{"formula": "HgCd2ZnSb4", "sg": "P21, no. 4", "case": "temperature: 600, bands: hse06, carriers: holes, doping: 19", "xc": "perturbation theory (r2SCAN)", "high-frequency dielectric constant used as input to AMSET": 25.1}
{"formula": "BeGeN2", "sg": "I-42d", "xc": "evGW0", "computed band gap Eg [eV]": 5.14, "measured": "BeGeN2 (Pmc21): band gap 4.9 eV (powder, diffuse reflectance)"}
{"formula": "MnPd3", "sg": "P63/mmc, no. 194", "xc": "phonons alone in PBEsol, with the spins held in order, at 300 K", "ρph(300 K) [μΩ·cm]": 12.23, "electronic mean free path ℓ (300 K, phonon scattering only) [nm]": 18.5}
{"formula": "Na2Mo2O7 (disodium dimolybdate)", "sg": "Cmce, no. 64", "xc": "r²SCAN", "crystal density [g cm⁻³]": 3.71, "energy relative to the most stable decomposition products [meV atom⁻¹]": -18, "cohesive energy Ec [eV atom⁻¹]": 5.23, "measured": "density 3.53 g/cm³ (orthorhombic)"}
{"formula": "Ni2SnAs", "sg": "Pmmn, no. 59", "xc": "r²SCAN", "bulk elastic modulus [GPa]": 138}
{"formula": "RbK2InAs2", "sg": "Ibam, no. 72", "xc": "r2SCAN+rVV10", "crystal density [g cm⁻³]": 3.42, "energy relative to the most stable decomposition products [meV atom⁻¹]": 26, "cohesive energy Ec [eV atom⁻¹]": 2.49}
{"formula": "AlCr(BO3)2", "sg": "R-3", "case": "temperature: 300", "xc": "r2SCAN+U", "remark": "without scattering by spins", "maximum directional κL at room temperature from the r2SCAN+U phonon Boltzmann transport equation [W/(m K)]": 43.05, "κl,avg (300 K, isotopically pure, BTE, r²SCAN+U) [W/(m K)]": 41.80, "κL along a at room temperature (BTE, r2SCAN+U) [W/(m K)]": 43.05, "lattice thermal conductivity along the b axis at room temperature (BTE, r2SCAN+U) [W/(m K)]": 43.05, "κL along c at room temperature (r2SCAN+U, phonon BTE) [W/(m K)]": 37.07}
{"formula": "BeSnAsP", "sg": "Cc, no. 9", "xc": "HSE06", "formation energy [eV atom⁻¹]": -0.27}
{"formula": "Ti2CN", "sg": "R-3m, no. 166", "xc": "r²SCAN", "energy width of the hyperbolic regime [eV]": 0.00, "chroma C*": 8, "lightness in CIE L*a*b* colour space": 61, "CIELAB red–green component": 1, "b* (yellowness/blueness)": -8, "lowest principal plasma energy [eV]": 6.14}
{"formula": "EuZnIn", "sg": "Pnma, no. 62", "xc": "r2SCAN, Reuss's bound at 300 K", "bulk modulus in the Reuss approximation at room temperature from the r2SCAN meta-GGA [GPa]": 43.8}
{"formula": "BeGa2O4", "sg": "I-42d, no. 122", "xc": "PBEsol", "crystal density [g cm⁻³]": 5.01, "energy relative to the most stable decomposition products [meV atom⁻¹]": 45}
{"formula": "Y3Au3BiSb3", "sg": "R3c, no. 161", "case": "temperature: 300, bands: hse06, carriers: holes, doping: 19", "xc": "perturbation theory (r2SCAN)", "high-frequency dielectric constant used as input to AMSET": 24.1}
{"formula": "AgInS2 (silver indium disulfide)", "sg": "R3m, no. 160", "xc": "r²SCAN", "bulk elastic modulus [GPa]": 70, "measured": "AgInS2 (chalcopyrite, I-42d): bulk modulus 54.1 GPa"}
{"formula": "NaBiTeSe", "sg": "R3m, no. 160", "case": "temperature: 900, bands: hse06, carriers: holes, doping: 19", "xc": "AMSET without the carriers' screening of phonons (r2SCAN's bands fitted to HSE06's, with spin-orbit coupling)", "AMSET-calculated hole mobility μh at 900 K [cm²/(V s)]": 2, "AMSET hole mobility along the second-best axis at 900 K [cm²/(V s)]": 3, "ratio of POP to total scattering rate for holes in the pristine crystal at T = 900 K [%]": 94, "polar optical phonon scattering rate of holes in the pure crystal at 900 K [per ps]": 561.5, "μh (p = 10¹⁹ cm⁻³, 900 K, AMSET) [cm²/(V s)]": 2, "AMSET electrical conductivity at 900 K for a hole concentration of 10¹⁹ cm⁻³ [S/cm]": 3}
{"formula": "ZrAsTe", "sg": "C2/m, no. 12", "xc": "r²SCAN", "V/N [Å³/atom]": 26.2}
{"formula": "DyGaSn", "sg": "Cmcm, no. 63", "xc": "r²SCAN", "V/N [Å³/atom]": 23.9}
{"formula": "CaYFeO4", "sg": "Cmc21, no. 36", "case": "wavelength: 193", "xc": "HSE06 with independent particles", "absorption coefficient α at λ = 193 nm from the HSE06 band structure [per μm]": 51.21, "ion-clamped IPA dielectric constant computed on HSE06 bands": 3.99, "HSE06 Abbe number": 25.9}
{"formula": "LaMoO4", "sg": "C2/c, no. 15", "xc": "r2SCAN+U with independent particles and r2SCAN+U's gap, at long wavelengths", "independent-particle birefringence Δn in the long-wavelength limit": 0.100, "static refractive index in the independent-particle approximation": 2.29}
{"formula": "AgGeSbSe3", "sg": "P21/c, no. 14", "xc": "r²SCAN", "net spin moment [μB/atom]": 0.00}
{"formula": "CdSnBi2", "sg": "P-4m2, no. 115", "xc": "r2SCAN+rVV10", "computed band gap Eg [eV]": 0.00}
{"formula": "La5Si3O13", "sg": "P63/m", "xc": "r²SCAN", "formation energy [eV atom⁻¹]": -3.50}
{"formula": "Mo4O9F3", "sg": "R3, no. 146", "xc": "r²SCAN", "remark": "the magnetic order is undecided", "net spin moment [μB/atom]": 0.04}
{"formula": "AcInBiSb", "sg": "P21/m, no. 11", "xc": "r²SCAN", "bulk elastic modulus [GPa]": 49}
{"formula": "Zn2TeS", "sg": "Pna21, no. 33", "xc": "r2SCANh", "ε(0)": 9.4}
{"formula": "Ti2GaO", "sg": "P63/mmc, no. 194", "xc": "r²SCAN", "bulk elastic modulus [GPa]": 165}
{"formula": "GaSnSe", "sg": "P-3m1", "xc": "r2SCAN, for the best-conducting or the mean polarisation", "remark": "above a zero of ε1 at 1.06 eV that is too damped to count", "lowest plasmon excitation energy (polarization-averaged or polarized along the best-conducting direction) [eV]": 14.87}
{"formula": "Pt2US4", "sg": "I41/a, no. 88", "xc": "r²SCAN", "shear modulus G [GPa]": 26, "modulus of elasticity [GPa]": 73}
{"formula": "Sr2HfO4", "sg": "Pbca, no. 61", "xc": "r²SCAN", "shear modulus G [GPa]": 58, "modulus of elasticity [GPa]": 152}
{"formula": "Ga3AlTeSe3", "sg": "P3m1, no. 156", "xc": "r2SCAN+D4", "energy relative to the most stable decomposition products [meV atom⁻¹]": 43}
{"formula": "Ga5Sb4P", "sg": "I-4, no. 82", "xc": "r²SCAN", "bulk elastic modulus [GPa]": 59}
{"formula": "NaNb2O4F2", "sg": "P3221, no. 154", "xc": "r²SCAN", "V/N [Å³/atom]": 13.6}
{"formula": "Ba4ScNb3O12", "sg": "Im-3m, no. 229", "xc": "r²SCAN", "current spin polarisation (positive for majority spin) [%]": 14, "min. plasma freq. over all directions [eV]": 3.05, "maximum plasma frequency over all directions [eV]": 3.05, "ρλ figure of merit [10⁻¹⁶ Ω m²]": 23.0, "minimum ρλ over the transport axes [10⁻¹⁶ Ω m²]": 23.0, "worst-axis ρλ product [10⁻¹⁶ Ω m²]": 23.0}